First-principles data

* P2 Pd1 [C2/c], biaxial ε∥ = +1%, (001) plane: LDA (remark: doubtful: the gap is so narrow that the bands may be inverted) hole mass (harmonic mean over directions) 0.762 m_e
* Si2 W1 Zr1 [Pmmm]: r²SCAN mean Fermi velocity 5.786 10⁵ m/s
* TaTiC [P-3m1]: r²SCAN density of states within about 0.2 eV of the Fermi level 0.763 states/eV per atom
* Sn1 Te4 Ti1 [P3̄m1], under 3 GPa pressure: rev-vdW-DF2 density of states within about 0.2 eV of the Fermi level 0.570 states/eV per atom
* Cu2 In1 La2 [P4/mbm]: PBE calculated band gap 0.00 eV
* C40 WSi₂: r²SCAN elastic constant C44 155.1 GPa, Poisson's ratio (Hill average) 0.218, longitudinal speed of sound in a polycrystal 6.783 km/s, transverse speed of sound in a polycrystal 4.075 km/s, elastic Debye temperature 565.8 K [observed: WSi2 (I4/mmm): Poisson's ratio = 0.14, Debye temperature = 715 K]
* ordered Sr₀.₅Ba₀.₅F₂ [P4/mmm]: PBEsol formation energy -3.91 eV/atom
* rock-salt ScS, biaxial ε∥ = +4.5%, (111) plane: PBEsol calculated band gap 0.00 eV [observed: unstrained ScS (Fm-3m): band gap = 0 eV (metallic, no gap)]
* Be5 Cd3 Hg3 S12 Zn1 [P31m]: r²SCAN volume 20.1 Å³/atom
* ordered AlP₀.₅As₀.₅ [P3m1], under 1 GPa pressure: LDA volume 21.0 Å³/atom
* ordered Mg₀.₆Zn₀.₄Se [I4/mmm], under 20 GPa pressure: PBE volume 16.6 Å³/atom
* Co1 Ni3 [Cmmm], biaxial ε∥ = +1%, (001) plane: MACE-MPA-0 (machine-learned potential) volume 11.1 Å³/atom
* LaRu3Pb2 [P6/mmm], at 1.5 GPa: PBE calculated band gap 0.00 eV
* Cs₂AgInCl₆ double perovskite [Fm3̄m], under 1.5 GPa pressure: PET-OMat-S+D3(BJ) (machine-learned potential) volume 27.7 Å³/atom [observed: Cs2AgInCl6 (Fm-3m) at ambient pressure: volume = 28.68 Å³/atom (213 K, diffraction)]
* ordered Cd₀.₅Hg₀.₅S [R3m], uniaxial strain ε = -0.5% along [112̄0]: PET-MAD-S 1.6 (machine-learned potential) (remark: without LO-TO splitting) highest zone-center phonon 290 cm-1
* Co1 Fe2 Mn1 Ni8 [C2/m], uniaxial strain ε = -1% along [100]: RPBE calculated band gap 0.00 eV
* Mo1 Se1 Te1 [P6̄m2], biaxial ε∥ = +2%, (0001) plane: LDA energy relative to the unstrained cell 9.754 meV/atom, mean in-plane stress, positive in tension 3.744 GPa
* Ga1 Mg3 O6 Sc1 [R3m]: PBEsol calculated smallest direct gap 2.697 eV
* Ag5CuGe2 [Pm]: PBEsol formation energy 0.07 eV/atom
* ordered Ta₀.₅Nb₀.₅P [Imm2]: r²SCAN (remark: doubtful: it includes the strain energy of another functional's geometry) formation energy -1.07 eV/atom
* Cr1 Hf3 N4 [Pm3̄m]: r²SCAN magnetic moment 0.42 μB/atom
* rosiaite-type SrSb₂O₆, -3.6% biaxial strain in (0001), no Poisson relaxation: PET-OMat-S (machine-learned potential) energy relative to the unstrained cell 40.92 meV/atom, mean in-plane stress, positive in tension -13.03 GPa
* ordered Y₃Sc₀.₅Ga₀.₅N₄ [C2/m], uniaxial strain ε = +3% along [010]: PBEsol energy relative to the unstrained cell 9.199 meV/atom, uniaxial stress, positive in tension 7.136 GPa
* NbRu2Ag [Fm-3m]: PBEsol bulk modulus 238 GPa
* InGaO3 [R32], -0.75% biaxial strain in the (10-10) plane: PBE lattice constant c 14.02 Å, density 6.687 g/cm³, mean distance to the nearest neighbour 2.046 Å, shortest distance from O to its first shell of neighbours 1.991 Å, longest distance from O to its first shell of neighbours 2.113 Å, strain normal to the (10-10) plane 0.672 %
* Gd2 O2 Se1 [P3̄m1], uniaxial strain ε = -3.6% along [0001]: PBE lattice constant a 3.948 Å, lattice constant c 6.665 Å, density 7.852 g/cm³, mean distance to the nearest neighbour 2.409 Å, shortest distance from O to its first shell of neighbours 2.266 Å, longest distance from O to its first shell of neighbours 2.347 Å [observed: unstrained Gd2 O2 Se1 (hexagonal La2O3 type, P-3m1): a = 3.873, c = 6.854 Å]
* Li1 Sb1 Te2 [R3̄m]: r2SCAN+D3(BJ) volume 27.8 Å³/atom
* La3AlO6 [Pm]: LDA (remark: doubtful: it includes the strain energy of another functional's geometry) formation energy -3.57 eV/atom
* Al6 As5 N1 [P3m1]: LDA (remark: without LO-TO splitting) highest zone-center phonon 692 cm-1
* Hf1 Mo2 N6 W3 [P3̄m1]: MACE-MPA-0 (machine-learned potential) elastic constant C44 183.3 GPa
* hexagonal close-packed Al: PBE (remark: without LO-TO splitting) highest zone-center phonon 309 cm-1
* C2 Hf1 Ta1 [Cm], -3% biaxial strain in (001), no Poisson relaxation: r²SCAN (remark: doubtful) energy relative to the unstrained cell 54.15 meV/atom